## S1 Sc2 (No. 164)
WC results
remark: without LO-TO splitting
top optical phonon: 347 cm⁻¹

## In5GaAs6 (P31m)
HSE06 results
remark: doubtful: it includes the strain energy of another functional's geometry
energy of mixing from InAs and GaAs in the P63mc structure: 7.042 meV/atom

## 1T-niobium diselenide (No. 164), P = 8 GPa
BEEF-vdW results
volume: 19.8 Å³ per atom
observed: NbSe2 (P-6m2) at ambient pressure: volume 22.24 Å³/atom (diffraction)

## Ca1 Cl4 Fr2 (No. 139)
r2SCAN results
remark: doubtful: two programs disagree under PBEsol
mean electronic relative permittivity: 2.542
long-wavelength refractive index (mean over directions): 1.595
birefringence (extraordinary less ordinary index): -0.001

## 2H-tungsten diselenide
HSE12 results
theoretical band gap: 1.66 eV
observed: band gap 1.35 eV (295 K, optical absorption and photoresponse)

## Al2B3P4As (R3m)
PET-OMAD-S (machine-learned potential) results
energy of formation: -0.20 eV per atom

## Mo4SnGeC2 (P-6m2)
PET-MAD-S 1.6 (machine-learned potential) results
elastic constant C44: 97.44 GPa
Poisson's ratio (Hill average): 0.301
longitudinal speed of sound in a polycrystal: 5.809 km/s
transverse speed of sound in a polycrystal: 3.097 km/s
elastic Debye temperature: 427.7 K

## Ni1 O6 Zn5 (No. 12)
PET-OMat-S (machine-learned potential) results
remark: without LO-TO splitting
top optical phonon: 487 cm⁻¹

## Cu3 Li1 Te4 Ti1 (No. 215), +1.5% (111) biaxial strain
PBEsol results
energy relative to the unstrained cell: 1.983 meV/atom
mean in-plane stress, positive in tension: 0.875 GPa

## B1 Br1 O3 Pb2 (No. 150)
r2SCAN results
hole mass (harmonic mean over directions): 1.105 m_e

## Au1 Nb6 Ru1 (No. 200)
r2SCAN results
lattice constant a: 5.179 Å
density: 10.23 g/cm³
mean distance to the nearest neighbour: 2.625 Å

## Co1 Ni3 Zr8 (No. 89)
r2SCAN results
density of states within about 0.4 eV of the Fermi level: 1.090 states/eV per atom
highest zone-centre vibration of the computed cell: 204.4 cm⁻¹
energy of mixing from Zr2Co and Zr2Ni in the I4/mcm structure: 3.145 meV/atom

## fluorine (No. 64), P = 1 GPa
TASK results
theoretical smallest direct gap: 4.443 eV

## Na1 S1 Se2 Tl1 (No. 8)
SG4 results
volume: 26.4 Å³ per atom

## Ge2 O6 Sc1 Ta1 (No. 38)
LDA results
energy of formation: -2.58 eV per atom

## In3ScO6 (R-3)
mTASK results
hole mass (harmonic mean over directions): 2.090 m_e

## Bi1 Mg1 Tl1 (No. 216)
LDA results
Poisson's ratio (Hill average): 0.312
longitudinal speed of sound in a polycrystal: 2.773 km/s
transverse speed of sound in a polycrystal: 1.451 km/s
elastic Debye temperature: 158.7 K

## Al1 Bi1 Cd1 S1 (No. 160)
B1WC results
remark: doubtful: the run may have ended in a false, metastable or unconverged electronic or spin state
theoretical band gap: 0.00 eV

## In3AlNSb3 (Amm2)
r2SCAN results
density: 5.551 g/cm³
mean distance to the nearest neighbour: 2.426 Å
lattice constant a: 4.232 Å
lattice constant b: 8.643 Å
lattice constant c: 12.28 Å
mean distance from the N site to its 4 nearest neighbours: 2.304 Å

## Ba1 Nb1 O8 P2 (No. 12)
OFR2 results
remark: doubtful: it includes the strain energy of another functional's geometry
energy of formation: -2.56 eV per atom

## Fe1 Lu3 Sb1 (No. 123), constrained to the La3FeSb lattice
PBEsol results
theoretical band gap: 0.00 eV

## Ga2TeS (P-3m1), +2.25% shear strain between [1-100] and [0001]
PET-OMat-S+D3(BJ) (machine-learned potential) results
lowest optical phonon at the zone centre (negative if imaginary): 18.77 cm⁻¹

## Pb4SiGe3 (P3m1), -0.75% biaxial strain in the (10-10) plane
r²SCAN+SOC results
density of states within about 0.2 eV of the Fermi level: 0.154 states/eV per atom

## B5N3PAs (Imm2), +2.25% shear strain between [001] and [100]
r²SCAN0 results
theoretical smallest direct gap: 2.120 eV
energy relative to the unstrained cell: 3.472 meV/atom
shear stress: 6.037 GPa